rhombohedral InSbF6 [R-3], keeping the InAsF6 lattice by AM05 → harmonic mean of the directional hole effective masses 3.690 m_0
trigonal CdHgZn4O6 [P3m1] by MACE-MPA-0+D3(BJ) (machine-learned potential) (remark: without LO-TO splitting) → highest optical phonon frequency at Γ 559 cm-1
hexagonal titanium(IV) selenide [P63mc], biaxial ε∥ = -1%, (0001) plane by r²SCAN+D3(BJ) → N(E) within ~0.2 eV of EF 0.268 states/eV per atom, energy relative to the unstrained structure 2.452 meV atom⁻¹, half-trace of the in-plane stress tensor (compression negative) -1.479 GPa
ZrTe3 [P4/mmm] by GGA-PBEsol → volume per atom 27.8 Å^3/atom [measured: ZrTe3 (P21/m): volume = 28.95 Å³/atom (293 K, diffraction)]